compound	symmetry	case	observed	method	remark	formation energy [eV per atom]
LuAgSSe	I4_1md	-	-	DFT-PBE	-	-1.2
WTiC2	P-6m2	-	-	DFT-PBE	-	-0.4
Bi2TiAlO6	P4/mmm	-	-	DFT-PBEsol	-	-2.1
Mo2GeC	P-4m2	-	-	DFT-PBE	-	0.5
ZrSnSi2O8	Pm	-	-	DFT-PBE	-	-2.3
cubic CaTiO3	Pm-3m	-	CaTiO3 (α): formation enthalpy = -1658.5 kJ/mol, or -3.4379 eV/atom (298 K)	DFT-r2SCAN	doubtful: it includes the strain energy of another functional's geometry	-3.4
Ge5SnN8	I-4	-	-	PET-MAD-S 1.6 (machine-learned potential)	-	0.0
K3LiCr2O8	P-3m1	-	-	DFT-PBE	-	-2.0
NaTaO3	R3c	-	NaTaO3 (orthorhombic perovskite, Pnma): formation enthalpy = -2.856 eV/atom (powder, 298 K, oxide melt solution calorimetry with thermochemical cycle)	BLYP	doubtful: it includes the strain energy of another functional's geometry	-2.8
MgCu2ZnO4	Pmmm	-	-	DFT-PBEsol	doubtful: it includes the strain energy of another functional's geometry	-1.2
Ga2Sb2Se3Te3	Cm	-	-	PBE+D3(BJ)	-	-0.2
KLuIrO4	I4mm	-	-	DFT-r2SCAN	doubtful: it includes the strain energy of another functional's geometry	-1.9
SnSi11	P3m1	-	-	rVV10	doubtful: it includes the strain energy of another functional's geometry	0.1
YSc3In3N7	I4mm	-	-	MACE-MPA-0 (machine-learned potential)	-	-0.9
Y3NTe3	P-62m	-	-	PET-OMat-S (machine-learned potential)	-	-1.4
MgSiS3	-	two-dimensional crystal	-	PET-OMat-S (machine-learned potential)	doubtful: it includes the strain energy of another functional's geometry	-0.6
LiNbF3	R-3	-	-	MS2	doubtful: it includes the strain energy of another functional's geometry	-2.5
NaSbSe2	P2/c	-	-	DFT-PBE	-	-0.6
Zr2SeTe3	P-3m1	P-3m1 chemical order, 5% hetero-pairs	-	PET-OMat-S (machine-learned potential)	doubtful: it includes the strain energy of another functional's geometry	-0.9
IrRhAl2	P4/mmm	-	-	DFT (LDA)	-	-1.1
RuPtIr4Si6	I-42m	-	-	DFT (LDA)	-	-0.3
Sn2Ge3SSe4	Cm	-	-	PET-OMat-S (machine-learned potential)	-	-0.3
Sc4InN5	R-3m	-	-	PET-MAD-S 1.6 (machine-learned potential)	-	-1.8
In3AlN3As	Pm	-	-	vdW-DF2	doubtful: it includes the strain energy of another functional's geometry	-0.1